{"formula": "ordered Ge0.25Si0.75O2", "sg": "Cmmm, orthorhombic", "xc": "r2SCAN", "remark": "without LO-TO splitting", "highest zone-center phonon [cm⁻¹]": 933}
{"formula": "wurtzite Si0.5Ge0.5", "sg": "P63mc, hexagonal", "case": "+2.4% shear strain between [11-20] and [0001]", "measured": "Si0.5Ge0.5 (diamond-type random alloy, Fd-3m): highest zone-centre phonon 490 cm⁻¹ (film, 300 K, Raman scattering)", "xc": "GFN1-xTB (tight binding)", "remark": "without LO-TO splitting", "highest zone-center phonon [cm⁻¹]": 333}
{"formula": "NaAlSbH", "sg": "P63mc", "case": "on the lattice of NaAlAsH", "xc": "r2SCAN", "remark": "without LO-TO splitting", "highest zone-center phonon [cm⁻¹]": 1752}
{"formula": "ZrAl2PbO6", "sg": "P-3m1, trigonal", "xc": "PBEsol", "remark": "without LO-TO splitting", "highest zone-center phonon [cm⁻¹]": 915}
{"formula": "AuAgCu2", "sg": "P2/m, monoclinic", "case": "on the lattice of Pd2AgAu", "xc": "PBEsol", "remark": "without LO-TO splitting", "highest zone-center phonon [cm⁻¹]": 186}
{"formula": "Sn2HgMgAs3P", "sg": "P1, triclinic", "xc": "PBEsol", "remark": "without LO-TO splitting", "highest zone-center phonon [cm⁻¹]": 341}
{"formula": "K3RbBeAs2", "sg": "R3m", "xc": "r²SCAN+D3(BJ)", "remark": "without LO-TO splitting", "highest zone-center phonon [cm⁻¹]": 797}
{"formula": "PdF4", "sg": "Fdd2", "xc": "r²SCAN+D3(BJ)-ATM", "remark": "without LO-TO splitting", "highest zone-center phonon [cm⁻¹]": 669}
{"formula": "Ba3P2O8", "sg": "R-3m", "case": "+2.25% shear strain between [1-100] and [11-20]", "measured": "unstrained Ba3P2O8 (R-3m): highest zone-centre phonon 1043 cm⁻¹ (powder, Raman)", "xc": "r2SCAN", "remark": "without LO-TO splitting", "highest zone-center phonon [cm⁻¹]": 1045}
{"formula": "AlSc2YN4", "sg": "R-3m, rhombohedral", "case": "-1.6% biaxial strain in the (10-10) plane", "xc": "PBEsol", "remark": "without LO-TO splitting", "highest zone-center phonon [cm⁻¹]": 679}
{"formula": "TaZr2N3", "sg": "Immm, orthorhombic", "xc": "MACE-MPA-0 (machine-learned potential)", "remark": "without LO-TO splitting", "highest zone-center phonon [cm⁻¹]": 460}
{"formula": "Ag2Pt3Ba", "sg": "P6/mmm, hexagonal", "case": "on the lattice of BaPt3Cu2", "xc": "MACE-MPA-0 (machine-learned potential)", "remark": "without LO-TO splitting", "highest zone-center phonon [cm⁻¹]": 283}
{"formula": "Cs2O8IBr", "sg": "I-4m2, tetragonal", "xc": "r2SCAN", "remark": "without LO-TO splitting", "highest zone-center phonon [cm⁻¹]": 891}
{"formula": "CuNb2CS2", "sg": "P3m1, trigonal", "case": "at 2.5 GPa", "xc": "r2SCAN", "remark": "without LO-TO splitting", "highest zone-center phonon [cm⁻¹]": 627}
{"formula": "ZrTiSe3Te", "sg": "P3m1, trigonal", "xc": "rVV10", "remark": "without LO-TO splitting", "highest zone-center phonon [cm⁻¹]": 258}
{"formula": "NiAgCu3", "sg": "Imm2", "case": "-3% biaxial strain in the (001) plane", "xc": "EAM (force field)", "remark": "without LO-TO splitting", "highest zone-center phonon [cm⁻¹]": 265}
{"formula": "PbVO2", "sg": "R-3m, rhombohedral", "case": "+2% uniaxial strain along [11-20], other dimensions held", "xc": "SevenNet-l3i5 (machine-learned potential)", "remark": "without LO-TO splitting", "highest zone-center phonon [cm⁻¹]": 471}
{"formula": "ordered BeTe0.75Se0.25", "sg": "Amm2, orthorhombic", "xc": "HSE06", "remark": "without LO-TO splitting", "highest zone-center phonon [cm⁻¹]": 535}
{"formula": "AgGeBi", "sg": "P3m1", "case": "on the lattice of AuGeBi", "xc": "r2SCAN", "remark": "without LO-TO splitting", "highest zone-center phonon [cm⁻¹]": 134}
{"formula": "SiSSe", "sg": "Ima2", "xc": "HSE06+D3", "remark": "without LO-TO splitting", "highest zone-center phonon [cm⁻¹]": 603}
{"formula": "Al3PAsSb", "sg": "Cm", "case": "at 1.5 GPa", "xc": "PBEsol", "remark": "without LO-TO splitting", "highest zone-center phonon [cm⁻¹]": 425}
{"formula": "CdSe", "sg": "R3m", "case": "on the lattice of CdS", "xc": "r2SCAN", "remark": "without LO-TO splitting", "highest zone-center phonon [cm⁻¹]": 231}
{"formula": "Na2SiS3", "sg": "Cmc21, orthorhombic", "xc": "PBEsol", "remark": "without LO-TO splitting", "highest zone-center phonon [cm⁻¹]": 570}
{"formula": "YScV2O8", "sg": "I-4", "case": "+0.75% biaxial strain in the (001) plane", "xc": "r2SCAN", "remark": "without LO-TO splitting", "highest zone-center phonon [cm⁻¹]": 835}
{"formula": "AsSeCl", "sg": "P3m1, trigonal", "xc": "PET-MAD-S 1.6+D3(BJ) (machine-learned potential)", "remark": "without LO-TO splitting", "highest zone-center phonon [cm⁻¹]": 279}
{"formula": "SnIn2S", "sg": "I-42d, tetragonal", "case": "+0.75% uniaxial strain along [110]", "xc": "PBEsol", "remark": "without LO-TO splitting", "highest zone-center phonon [cm⁻¹]": 227}
{"formula": "HfLu2MgO6", "sg": "R-3, rhombohedral", "xc": "MACE-MPA-0 (machine-learned potential)", "remark": "without LO-TO splitting", "highest zone-center phonon [cm⁻¹]": 648}
{"formula": "Pb4Se2STe", "sg": "Cm", "case": "+2% uniaxial strain along [001], other dimensions held", "xc": "PBEsol", "remark": "without LO-TO splitting", "highest zone-center phonon [cm⁻¹]": 170}
{"formula": "CdScCsBr6", "sg": "P312, trigonal", "xc": "HSE06", "remark": "without LO-TO splitting", "highest zone-center phonon [cm⁻¹]": 254}
{"formula": "FeAuNi", "sg": "I4mm", "xc": "PET-OMat-S (machine-learned potential)", "remark": "without LO-TO splitting", "highest zone-center phonon [cm⁻¹]": 245}
{"formula": "Rb3PTe4", "sg": "I-43m", "xc": "r2SCAN", "remark": "without LO-TO splitting", "highest zone-center phonon [cm⁻¹]": 330}
{"formula": "MgRuSn", "sg": "Pmmm", "case": "on the lattice of MgRuGa", "xc": "PBEsol", "remark": "without LO-TO splitting", "highest zone-center phonon [cm⁻¹]": 375}